r²SCAN+rVV10 run on Ag₂InAlTe₄ (I4̄) finished: density = 5.66 g/cm³, energy above competing phases = 0 meV/atom, cohesive energy = 3.20 eV/atom
r²SCAN run on antiperovskite FeNi₃N finished: volume = 10.4 Å³ per atom
r²SCAN run on Ca₈Se₇ (Fm3̄m) finished: formation energy = -2.13 eV per atom
r²SCAN run on Ni2Sb3Te (P21) finished: net magnetic moment = 0.00 μB per atom
r²SCAN run on AgIn5Se8 (P-42m) finished: bulk modulus = 30 GPa
PBE run on Mn2PdPt2 (I4mm) finished: net magnetic moment = 0.00 μB per atom
HSE06 run on RaSr₂Bi₂ (C2/c) finished: theoretical least direct gap = 0.92 eV
r²SCAN run on LiSr3Fe2N3 (Cccm) finished: largest atomic moment = 2.41 μB, magnetisation = 0.00 T, lead of parallel spins over the best other order = -143 meV per magnetic atom
r²SCAN run on Mn₂VS₃ (P6₃/mcm) finished: largest altermagnetic splitting = 0.60 eV, mean altermagnetic splitting = 0.047 eV, lead of the best altermagnetic order over the best other = 23.7 meV per magnetic atom
a test of r²SCAN+rVV10's magnetic order (no splitting calculated) run on K₂OsCOBr₅ (Pnma) finished: mean altermagnetic splitting in HSE06 = 0.000 eV
r²SCAN+U run on Mn₂Fe₃Ti₃O₁₂ (P1) finished: lead of parallel spins over the best other order = -71 meV per magnetic atom
HSE06 run on Rb2HgF4 (I4/mmm) finished: theoretical least direct gap = 5.23 eV
r²SCAN run on Au₂In₃Pb (Pn3̄m) finished: density = 10.45 g/cm³, energy above competing phases = 27 meV/atom, cohesive energy = 3.04 eV/atom, states at Fermi level = 0.39 per eV per atom
HSE06 run on LaCuMgS₃ (Cmcm) finished: theoretical least direct gap = 2.27 eV
PBE run on AlCrO3 (R3c) finished: largest atomic moment = 2.42 μB, magnetisation = 0.75 T, lead of parallel spins over the best other order = 11 meV per magnetic atom
rev-vdW-DF2 run on LiErS2 (P63mc) (remark: 4f levels left out) finished: theoretical band gap = 2.13 eV
r²SCAN+rVV10 run on HfBe4C3 (P-3m1) finished: theoretical band gap = 0.00 eV
r²SCAN+rVV10 run on Y₂BrCl₂ (C2/m) finished: density = 4.12 g/cm³, energy above competing phases = 9 meV/atom
PBE run on BaIn₂Sn₄ (Cc) finished: net magnetic moment = 0.00 μB per atom
PBE run on YbPt (P6₃/mmc) finished: formation energy = -1.00 eV per atom
HSE06 run on ordered Au₂Se₀.₅S₀.₅ (P4mm) finished: theoretical least direct gap = 1.17 eV
r²SCAN+U run on BaTiF5 (Imma) finished: density = 4.20 g/cm³
r²SCAN run on ScCrTcRu (F-43m) finished: net magnetic moment = 0.00 μB per atom
r²SCAN+U+rVV10 run on MnMoI₆ (P312) finished: volume = 35.4 Å³ per atom
r²SCAN run on Y₄Os₃Ga₅ (P1̄) finished: net magnetic moment = 0.00 μB per atom
r²SCAN run on CuMnO₃ (Pnma) finished: theoretical band gap = 0.00 eV
r²SCAN run on Sr₂MgMn₂P₂O₂ (I4/mmm) finished: largest atomic moment = 3.74 μB, magnetisation = 0.00 T, lead of parallel spins over the best other order = -567 meV per magnetic atom
PBE run on Cu₄S₅ (P6₃/mmc) finished: formation energy = -0.15 eV per atom
HSE06 run on BaIn₂Se₄ (Cccm) finished: theoretical least direct gap = 2.80 eV [experimental value: BaIn2Se4 (Fddd): band gap 2.62 eV (single crystal, 11 K, optical energy gap)]
r²SCAN run on AlHTe (I2₁2₁2₁) finished: density = 3.46 g/cm³, cohesive energy = 2.93 eV/atom
r²SCAN+rVV10 run on Ac₂Te₂Se (R3̄m) finished: volume = 40.7 Å³ per atom
r²SCAN+U run on CsCrVCl₆ (P3m1) finished: largest atomic moment = 2.67 μB, magnetisation = 0.00 T, lead of parallel spins over the best other order = -73 meV per magnetic atom